{"compound": "Mn2O5Zn3", "space_group": "#36", "method": "r2SCAN", "maximum atomic magnetic moment μ_max [Bohr magnetons]": 3.91, "magnetic polarization J [T]": 0.00, "min(E_non-FM) − EFM [meV per magnetic atom]": -122}
{"compound": "AuInTi6", "space_group": "#200", "method": "r2SCAN", "maximum atomic magnetic moment μ_max [Bohr magnetons]": 0.46, "magnetic polarization J [T]": 0.00, "spin polarization ratio at the Fermi energy (absolute value) [%]": 0.00, "min(E_non-FM) − EFM [meV per magnetic atom]": -10}
{"compound": "D03 Fe3Ga", "measured": "ordered moment 1.7 μB (for Fe)", "method": "r2SCAN", "maximum atomic magnetic moment μ_max [Bohr magnetons]": 2.71, "magnetic polarization J [T]": 1.84, "spin polarization ratio at the Fermi energy (absolute value) [%]": 72, "min(E_non-FM) − EFM [meV per magnetic atom]": 113}
{"compound": "In3O2Sr9", "space_group": "#164", "method": "r2SCAN", "maximum atomic magnetic moment μ_max [Bohr magnetons]": 0.18, "magnetic polarization J [T]": 0.00, "spin polarization ratio at the Fermi energy (absolute value) [%]": 0.00, "min(E_non-FM) − EFM [meV per magnetic atom]": -7}
{"compound": "Al2ScZr5", "space_group": "#123", "method": "r2SCAN", "remark": "the magnetic order is undecided", "maximum atomic magnetic moment μ_max [Bohr magnetons]": 0.18, "magnetic polarization J [T]": 0.04, "spin polarization ratio at the Fermi energy (absolute value) [%]": 9}
{"compound": "TiTaVB6", "space_group": "P-6m2", "method": "r2SCAN", "maximum atomic magnetic moment μ_max [Bohr magnetons]": 0.69, "magnetic polarization J [T]": 0.00, "spin polarization ratio at the Fermi energy (absolute value) [%]": 0.00, "min(E_non-FM) − EFM [meV per magnetic atom]": -10}
{"compound": "CaMn2O6Sr", "space_group": "#11", "method": "r2SCAN", "maximum atomic magnetic moment μ_max [Bohr magnetons]": 2.40, "magnetic polarization J [T]": 0.00, "min(E_non-FM) − EFM [meV per magnetic atom]": -65}
{"compound": "B2 HfCo", "space_group": "Pm-3m", "method": "r2SCAN", "maximum atomic magnetic moment μ_max [Bohr magnetons]": 1.44, "magnetic polarization J [T]": 0.35, "spin polarization ratio at the Fermi energy (absolute value) [%]": 63, "min(E_non-FM) − EFM [meV per magnetic atom]": 34}
{"compound": "BCoFe", "space_group": "#141", "method": "r2SCAN", "maximum atomic magnetic moment μ_max [Bohr magnetons]": 2.18, "magnetic polarization J [T]": 1.66, "spin polarization ratio at the Fermi energy (absolute value) [%]": 41, "min(E_non-FM) − EFM [meV per magnetic atom]": 12}
{"compound": "B2Co3Fe2", "space_group": "#141", "method": "r2SCAN", "remark": "the magnetic order is undecided", "maximum atomic magnetic moment μ_max [Bohr magnetons]": 2.97, "magnetic polarization J [T]": 1.80, "spin polarization ratio at the Fermi energy (absolute value) [%]": 62, "min(E_non-FM) − EFM [meV per magnetic atom]": 0.0}
{"compound": "C6Ge3Ta5Ti2V2", "space_group": "#194", "method": "r2SCAN", "remark": "the magnetic order is undecided", "maximum atomic magnetic moment μ_max [Bohr magnetons]": 0.39, "magnetic polarization J [T]": 0.04, "spin polarization ratio at the Fermi energy (absolute value) [%]": 6, "min(E_non-FM) − EFM [meV per magnetic atom]": 1}
{"compound": "Fe3GeMn2", "space_group": "#194", "method": "r2SCAN", "remark": "the magnetic order is undecided", "maximum atomic magnetic moment μ_max [Bohr magnetons]": 3.71, "magnetic polarization J [T]": 2.11, "spin polarization ratio at the Fermi energy (absolute value) [%]": 14, "min(E_non-FM) − EFM [meV per magnetic atom]": 3}
{"compound": "FFeO5Ti2", "space_group": "#109", "method": "r²SCAN+U", "maximum atomic magnetic moment μ_max [Bohr magnetons]": 3.94, "magnetic polarization J [T]": 0.00, "min(E_non-FM) − EFM [meV per magnetic atom]": -170}
{"compound": "FeLiO6Si2", "space_group": "#78", "method": "r²SCAN+U", "maximum atomic magnetic moment μ_max [Bohr magnetons]": 3.82, "magnetic polarization J [T]": 0.00, "min(E_non-FM) − EFM [meV per magnetic atom]": -5}
{"compound": "Zn5Mn4O9", "space_group": "Cmc21", "method": "r2SCAN", "maximum atomic magnetic moment μ_max [Bohr magnetons]": 3.91, "magnetic polarization J [T]": 0.00, "min(E_non-FM) − EFM [meV per magnetic atom]": -175}
{"compound": "full-Heusler AlCo2Fe", "measured": "saturation magnetisation 1.23 T (bulk); CoFe0.5Al0.5 (Pm-3m): ordered moment 2.68 μB (film, 10 nm, for Fe, 300 K, XMCD sum rules)", "method": "r2SCAN", "maximum atomic magnetic moment μ_max [Bohr magnetons]": 2.93, "magnetic polarization J [T]": 1.29, "spin polarization ratio at the Fermi energy (absolute value) [%]": 64}
{"compound": "Al13O21Ti3", "space_group": "#147", "method": "r2SCAN", "maximum atomic magnetic moment μ_max [Bohr magnetons]": 0.06, "magnetic polarization J [T]": 0.01, "spin polarization ratio at the Fermi energy (absolute value) [%]": 1}
{"compound": "Cr4GeMn3S5Se3Zn2", "space_group": "#157", "method": "r2SCAN", "maximum atomic magnetic moment μ_max [Bohr magnetons]": 4.23, "magnetic polarization J [T]": 1.07, "spin polarization ratio at the Fermi energy (absolute value) [%]": 80, "min(E_non-FM) − EFM [meV per magnetic atom]": 6}
{"compound": "CoNi", "space_group": "#51", "measured": "Co0.5Ni0.5 (alloy, fcc, Fm-3m): saturation moment per atom 1.173 μB (298 K); CoNi (alloy, Fm-3m): ordered moment 1.8 μB (for Co, neutron diffuse scattering)", "method": "PBEsol", "maximum atomic magnetic moment μ_max [Bohr magnetons]": 1.74, "magnetic polarization J [T]": 1.33, "spin polarization ratio at the Fermi energy (absolute value) [%]": 69, "min(E_non-FM) − EFM [meV per magnetic atom]": 75}
{"compound": "InOSc3", "space_group": "#194", "method": "r2SCAN", "remark": "the magnetic order is undecided", "maximum atomic magnetic moment μ_max [Bohr magnetons]": 0.14, "magnetic polarization J [T]": 0.06, "spin polarization ratio at the Fermi energy (absolute value) [%]": 4}
{"compound": "Ta3Re2CoSi3", "space_group": "P-62m", "method": "r2SCAN", "remark": "the magnetic order is undecided", "maximum atomic magnetic moment μ_max [Bohr magnetons]": 1.08, "magnetic polarization J [T]": 0.00, "spin polarization ratio at the Fermi energy (absolute value) [%]": 0.00, "min(E_non-FM) − EFM [meV per magnetic atom]": -3.8}
{"compound": "MgNi2Rh3Y3", "space_group": "#107", "method": "r2SCAN", "remark": "the magnetic order is undecided", "maximum atomic magnetic moment μ_max [Bohr magnetons]": 0.35, "magnetic polarization J [T]": 0.04, "spin polarization ratio at the Fermi energy (absolute value) [%]": 14, "min(E_non-FM) − EFM [meV per magnetic atom]": 0.0}
{"compound": "FeHfSb", "space_group": "#216", "method": "r2SCAN", "maximum atomic magnetic moment μ_max [Bohr magnetons]": 1.52, "magnetic polarization J [T]": 0.20, "spin polarization ratio at the Fermi energy (absolute value) [%]": 100, "min(E_non-FM) − EFM [meV per magnetic atom]": 23}
{"compound": "Zr2Te", "space_group": "P-62m", "method": "r2SCAN", "remark": "the magnetic order is undecided", "maximum atomic magnetic moment μ_max [Bohr magnetons]": 0.15, "magnetic polarization J [T]": 0.06, "spin polarization ratio at the Fermi energy (absolute value) [%]": 17, "min(E_non-FM) − EFM [meV per magnetic atom]": 4}